{"compound": "As2 Co1 Ni1", "space_group": "#164", "system": "uniaxial strain ∥ [11-20]: -1.6%", "method": "GGA-PBE", "average transverse strain [%]": 0.571}
{"compound": "GaAl3O6", "space_group": "R-3", "method": "SCAN", "remark": "doubtful: it includes the strain energy of another functional's geometry", "E_f [eV per atom]": -3.07}
{"compound": "Cd2 S1 Se1", "space_group": "#24", "system": "(001) biaxial strain, ε = -1%", "method": "Stillinger-Weber (force field)", "V/N [Å³ per atom]": 25.9}
{"compound": "SrVN2", "space_group": "P4/nmm", "system": "at 20 GPa", "method": "revTPSS", "theoretical bandgap [eV]": 0.00}
{"compound": "fcc Fe", "space_group": "#225", "observed": "Fe (Im-3m): Debye temperature = 467 K (bulk Fe, approximate value); Fe (bcc, Im-3m): longitudinal speed of sound = 5800 m/s, transverse speed of sound = 3226 m/s, or 3.226 km/s (polycrystal)", "method": "SevenNet-l3i5 (machine-learned potential)", "remark": "not the ground state", "vL (polycrystal) [km s⁻¹]": 4.968, "shear sound speed (polycrystalline) [km s⁻¹]": 2.813, "θD^el [K]": 423.2}
{"compound": "AlVAs2I2", "space_group": "Cm", "system": "-3% uniaxial strain along [010]", "method": "PBE+D3(BJ)", "largest As–ligand distance in the first coordination shell [angstrom]": 2.586, "average transverse strain [%]": 0.183}
{"compound": "Cs1 In1 O2", "space_group": "#194", "system": "at 8 GPa", "method": "GGA-PBEsol", "V/N [Å³ per atom]": 15.5}
{"compound": "Hf1 N1", "space_group": "#194", "system": "(0001) biaxial strain, ε = -0.5%", "observed": "unstrained Hf1 N1 (Fm-3m): volume = 11.53 Å³/atom (diffraction)", "method": "GGA-PBEsol", "V/N [Å³ per atom]": 11.4}
{"compound": "Ag1 Fe6 Ni1", "space_group": "#187", "method": "EAM (force field)", "lowest Γ-point phonon frequency excluding acoustic modes (imaginary reported as negative) [cm⁻¹]": 81.89}
{"compound": "BaTiO3", "space_group": "Pm", "system": "+0.5% biaxial strain in the (001) plane", "observed": "unstrained BaTiO3 (tetragonal, P4mm): smallest direct gap = 3.05 eV (single crystal, 298 K, from k^2 extrapolation, optical absorption edge)", "method": "GGA-PBEsol", "remark": "doubtful", "theoretical smallest direct gap [eV]": 2.141}
{"compound": "cubic GaP", "observed": "highest zone-centre phonon = 367 cm⁻¹ (zinc blende, Raman spectroscopy)", "method": "GGA-PBE", "remark": "without LO-TO splitting", "highest-frequency Γ mode without LO–TO splitting [cm⁻¹]": 345}
{"compound": "F8 Pd1 Pt1", "space_group": "#5", "system": "uniaxial strain ∥ [100]: +0.5%", "method": "GGA-PBE", "V/N [Å³ per atom]": 13.7}
{"compound": "Li1 Pd1 Pt3", "space_group": "#11", "method": "GGA-PBE", "electronic DOS in a window of about ±0.4 eV centered on the Fermi energy [states/eV per atom]": 0.847}
{"compound": "LiTaO3", "space_group": "R-3c", "system": "at 4 GPa", "observed": "LiTaO3 (R3c) at ambient pressure: smallest direct gap = 4.9 eV (298 K)", "method": "GGA-PBE", "theoretical smallest direct gap [eV]": 3.379}
{"compound": "Cr3 N7 Zr4", "space_group": "#12", "method": "HSE", "theoretical bandgap [eV]": 0.00}
{"compound": "Br1 Ge2 P1", "system": "two-dimensional (2D) nanosheet, biaxially strained in plane by +1%", "method": "DFT-LDA", "lowest Γ-point phonon frequency excluding acoustic modes (imaginary reported as negative) [cm⁻¹]": 37.96}
{"compound": "B1 N1", "space_group": "#42", "system": "uniaxial strain ∥ [010]: +1%", "observed": "B1 N1 (hexagonal (h-B1 N1), P63/mmc): smallest direct gap = 6.45 eV (film, doped, 300 K, photocurrent excitation spectroscopy)", "method": "HSE06@PBE", "theoretical smallest direct gap [eV]": 5.919}
{"compound": "rutile-type VF2", "observed": "volume = 12.44 Å³/atom (diffraction)", "method": "GGA-PBE", "V/N [Å³ per atom]": 12.8}
{"compound": "H2 Li1 N1", "space_group": "#56", "method": "DFT-LDA", "theoretical bandgap [eV]": 3.05}
{"compound": "Pt1 Sb1 Sc1", "space_group": "#216", "system": "keeping the YPtSb lattice", "method": "CHGNet 0.3.0 (machine-learned potential)", "lowest Γ-point phonon frequency excluding acoustic modes (imaginary reported as negative) [cm⁻¹]": 69.80}
{"compound": "Cd1 O1", "system": "two-dimensional (2D) nanosheet", "method": "GGA-PBEsol", "remark": "doubtful", "work function Φ [eV]": 4.56}
{"compound": "Re1 Se4 Sn1", "space_group": "#156", "system": "at 0.5 GPa", "method": "DFT-LDA", "net magnetization [μB per atom]": 0.12}
{"compound": "Hf1 O9 Pb3 Ti2", "space_group": "#65", "method": "MACE-MPA-0+D3(BJ) (machine-learned potential)", "remark": "without LO-TO splitting", "highest-frequency Γ mode without LO–TO splitting [cm⁻¹]": 814}
{"compound": "N3 Nb1 Ta2", "space_group": "#8", "system": "(001) biaxial strain, ε = +1%", "method": "GGA-PBEsol", "cell parameter a [angstrom]": 7.734, "unit cell dimension b [angstrom]": 2.958, "c-axis lattice parameter [angstrom]": 5.799, "D_calc [g/cc]": 12.73, "average nearest-neighbor distance [angstrom]": 2.206, "distance from tantalum to the closest atom in its first coordination shell [angstrom]": 2.197}